HSE06+D3(BJ) gives C6H6N2OS2 in No. 4 a calculated band gap of 2.7 eV.

PBEsol+DMFT gives Ir3Cr in No. 221 (applied [110]–[001] shear of +2.25%) a largest lasting moment of a d shell in the paramagnet of 0.979 μB, a largest instantaneous moment of a d shell of 2.243 μB and a mass enhancement of the quasiparticles of 1.690.

DFT-PBEsol gives SnV in No. 139 a volume of 19 Å³ per atom.

SCAN+rVV10 gives wolframite-type TaGaO4 in No. 13 an onset of strong absorption (10 per μm) of 4.659 eV, a reflectance at 589 nm of 14.76 %, a refractive index at 589 nm of 2.248, an extinction coefficient at 589 nm of 0.000, a refractive index at 193 nm of 2.125 and an extinction coefficient at 193 nm of 1.300.

DFT-r2SCAN gives SnCr2C in No. 160 an elastic constant C12 of 68.77 GPa, an elastic constant C13 of 28.08 GPa, an elastic constant C33 of 203.5 GPa, an elastic constant C44 of 51.52 GPa, a largest spin moment on one atom of 2.422 μB and a Poisson's ratio (Hill average) of 0.218.

DFT-HSE06 predicts that Cr2CuIO6 in No. 146 has a calculated band gap of 2.1 eV.

DFT-r2SCAN gives Sn2Cu3Pd4 in No. 12 (under biaxial strain of +2% in the (100) plane, other dimensions fixed) a density of states within about 0.2 eV of the Fermi level of 0.281 states/eV per atom and a mean in-plane stress, positive in tension of 6.168 GPa.

DFT-PBEsol gives GaZnV in No. 194 (under 6 GPa pressure) a density of states within about 0.2 eV of the Fermi level of 0.607 states/eV per atom, a spin polarisation near the Fermi level of 42.55 %, a largest spin moment on one atom of 0.897 μB, a magnetocrystalline anisotropy (positive for an easy axis) of -0.067 meV/atom, a magnetocrystalline anisotropy per volume (positive for an easy axis) of -0.811 MJ/m³ and an orbital moment of the most magnetic element of -0.013 μB.

r2SCAN+SOC predicts that In9LaCa2 in No. 139 (I4/mmm site ordering, fraction of unlike pairs = 56%) (remark: doubtful: it includes the strain energy of another functional's geometry) has an energy relative to the P4/mmm order of 3.090 meV/atom.

DFT-PBEsol predicts that ScPTe in No. 129 has a volume of 21 Å³ per atom.

MACE-MPA-0 (machine-learned potential) gives NbSnPb2O6 in No. 123 a lowest optical phonon at the zone centre (negative if imaginary) of -83.27 cm⁻¹.

DFT-HSE06 predicts that Ni3Co5 in No. 119 has a calculated band gap of 0.0 eV.

GFN1-xTB (tight binding) predicts that Al5P2As2Sb in R3m has a volume of 22 Å³ per atom.

PET-OMat-S (machine-learned potential) gives CoRhAl in F-43m a bulk modulus of 134 GPa.

When unstrained ZrO2 (monoclinic, P21/c) is measured, the smallest direct gap is 5.3 eV (electron energy loss spectroscopy). DFT-HSE06 predicts that orthorhombic-I ZrO2 in Pbca (+3% shear strain between [010] and [001]) has a calculated smallest direct gap of 5.525 eV.

MS-B86bl gives C10H6Br2N2O4 in No. 2 (under 1 GPa pressure) a calculated band gap of 1.6 eV.